Simulation summary

HSE06 hybrid DFT predicts that monoclinic Pb2Cd2S3Te (Pm) has a lowest q = 0 optical phonon frequency ν_opt (minus sign if imaginary) of 25.96 1/cm.
r2SCAN meta-GGA gives tetragonal SnSi5 (I-4m2) a conduction-band effective mass of 0.28 mₑ.
rev-vdW-DF2 predicts that GaSb2BAs4 (P3m1) has a volume of 25.4 Å3/atom.
HISS predicts that cubic Cu3N ((001) plane strained biaxially by +0.75%) has a volume of 14.0 Å3/atom. Experiment gives unstrained Cu3N (Pm-3m) a volume of 13.87 Å³/atom (diffraction).
LAK gives monoclinic W2TaMo3 (P2/m) a mean density of states in a window of roughly ±0.2 eV centred on EF of 0.361 states/eV per atom.
HSE06 hybrid DFT predicts that cubic NbS (Pm-3m) has a calculated band gap of 0.00 eV.
r²SCAN-L gives tetragonal TiAu4 (I4/m) (-1.5% [100] uniaxial strain) a volume of 17.3 Å3/atom.
r²SCAN+SOC predicts that trigonal Ta2VSi2C5 (P3m1) has a volume of 12.0 Å3/atom.
GGA-PBEsol gives Ta2W4Mo (R-3m) (+1.6% uniaxial strain along [0001]) a lowest q = 0 optical phonon frequency ν_opt (minus sign if imaginary) of 130.3 1/cm.
DFT-LDA predicts that orthorhombic Ta2NbVS8 (Pmm2) (remark: doubtful) has a net magnetic moment μ of 0.08 μB/atom.
r2SCAN meta-GGA gives AuInS2 (R-3m) (+1% uniaxial strain along [0001]) a volume of 23.9 Å3/atom.
MACE-MPA-0 (machine-learned potential) predicts that hexagonal YBC (P-6m2) has a volume of 10.5 Å3/atom.